Simulation summary

CdMg3F8 in Pmmm by SevenNet-l3i5 (machine-learned potential) -> mean atomic volume 12.6 Å3/atom
SnAgF6 in P-1, +1.5% isotropic strain within the (001) plane by DFT (PBEsol) -> mean atomic volume 14.0 Å3/atom; vs experimental value: unstrained SnAgF6 (P-1): volume 14.73 Å³/atom (diffraction)
SnSiGe2 in P3m1, ordered P3m1 structure with 25% unlike-atom pairs by DFT (PBEsol) -> mean atomic volume 24.9 Å3/atom
dolomite-type BaB2TiO6 in R-3, under uniaxial strain of +3% in the [0001] direction by SevenNet-0 (machine-learned potential) -> mean atomic volume 12.7 Å3/atom; vs experimental value: unstrained BaB2TiO6 (R-3): volume 11.92 Å³/atom (diffraction)
GaScAl2O6 in R3, -2% biaxial strain in the (0001) plane by PET-MAD-S 1.6 (machine-learned potential) -> mean atomic volume 9.2 Å3/atom
NbBiSr2O6 in P4/mmm by DFT (PBEsol) -> mean atomic volume 15.0 Å3/atom
InGa5N6 in Cm by DFT (PBE) -> mean atomic volume 12.4 Å3/atom
CuLi2CsO2 in I4/mmm by DFT (PBEsol) -> mean atomic volume 14.1 Å3/atom
ZrHf3O8 in P-43m by SevenNet-l3i5 (machine-learned potential) -> mean atomic volume 11.2 Å3/atom
Hf4SSe7 in P3m1, +1% isotropic strain within the (0001) plane by optB88-vdW -> mean atomic volume 25.6 Å3/atom
Zr2TiHfO8 in P-42m, under uniaxial strain of +1.5% in the [001] direction by DFT (PBE) -> mean atomic volume 11.1 Å3/atom
Ti2N2O in Cc by DFT (PBE) -> mean atomic volume 10.6 Å3/atom
SnGe3 in P3m1 by DFT (PBEsol) -> mean atomic volume 25.7 Å3/atom
NiCo2Fe in P4/mmm by DFT (PBE) -> mean atomic volume 11.1 Å3/atom
AlBN2 in P3m1, +1.5% isotropic strain within the (0001) plane by PW91 -> mean atomic volume 8.6 Å3/atom
Ba3SnTi2O9 in P4/mmm by rigid-ion Morse (force field) -> mean atomic volume 13.2 Å3/atom
AlInCu2O4 in P2/m by MACE-MPA-0 (machine-learned potential) -> mean atomic volume 12.3 Å3/atom
SnCu in P6/mmm, +2.4% isotropic strain within the (0001) plane by r²SCAN+rVV10 -> mean atomic volume 19.1 Å3/atom; vs experimental value: unstrained SnCu (P63/mmc): volume 19.33 Å³/atom (diffraction)
TiZrSrBaO6 in Pmmm, P = 4 GPa by rigid-ion Morse (force field) -> mean atomic volume 13.2 Å3/atom
SnSi4C5 in P3m1, +1% uniaxial strain along [0001] by DFT (PBE) -> mean atomic volume 11.7 Å3/atom
SnCsBrI2 perovskite in P4/mmm, +1.5% isotropic strain within the (001) plane by DFT (PBEsol) -> mean atomic volume 45.1 Å3/atom
Zn3CdS3Se in Pm, +1% isotropic strain within the (001) plane by Stillinger-Weber (force field) -> mean atomic volume 22.1 Å3/atom
In3Al2P5 in R3m, +1.2% biaxial strain in the (0001) plane by GFN1-xTB (tight binding) -> mean atomic volume 24.7 Å3/atom
TaNb3As2Bi2 in Pmm2, under uniaxial strain of +1.5% in the [001] direction by MACE-MPA-0 (machine-learned potential) -> mean atomic volume 20.4 Å3/atom
HfGeTi2Se8 in Pmm2 by r²SCAN+rVV10 -> mean atomic volume 24.4 Å3/atom
Mg5Zn2O7 in C2/m, -1.5% biaxial strain in the (100) plane by MACE-MPA-0+D3(BJ) (machine-learned potential) -> mean atomic volume 9.3 Å3/atom
NbSrO3 in P4/mbm, under uniaxial strain of +1.6% in the [001] direction by PET-OMat-S (machine-learned potential) -> mean atomic volume 13.7 Å3/atom; vs experimental value: unstrained NbSrO3 (Pnma): volume 13.07 Å³/atom (diffraction)
HfZrO4 in Cmmm, at 4 GPa by DFT (PBEsol) -> mean atomic volume 12.3 Å3/atom
CuMnF4 in Cmmm by CHGNet 0.3.0 (machine-learned potential) -> mean atomic volume 12.6 Å3/atom
mercury sulfide (HgS) in P6_3mc by r2SCAN meta-GGA -> mean atomic volume 26.1 Å3/atom; vs experimental value: HgS (F-43m): volume 25.05 Å³/atom (diffraction)
TiLaO2S in P4/mmm by SevenNet-0 (machine-learned potential) -> mean atomic volume 15.3 Å3/atom
hexagonal cadmium telluride by DFT (PBEsol) -> mean atomic volume 34.2 Å3/atom; vs experimental value: CdTe (F-43m): volume 34.01 Å³/atom (diffraction)